## BeO (Pm-3n), at 10 GPa
PET-OMat-S (machine-learned potential) results
volume: 8.1 Å³ per atom
experimental value: BeO (P63mc) at ambient pressure: volume = 6.90 Å³/atom (diffraction)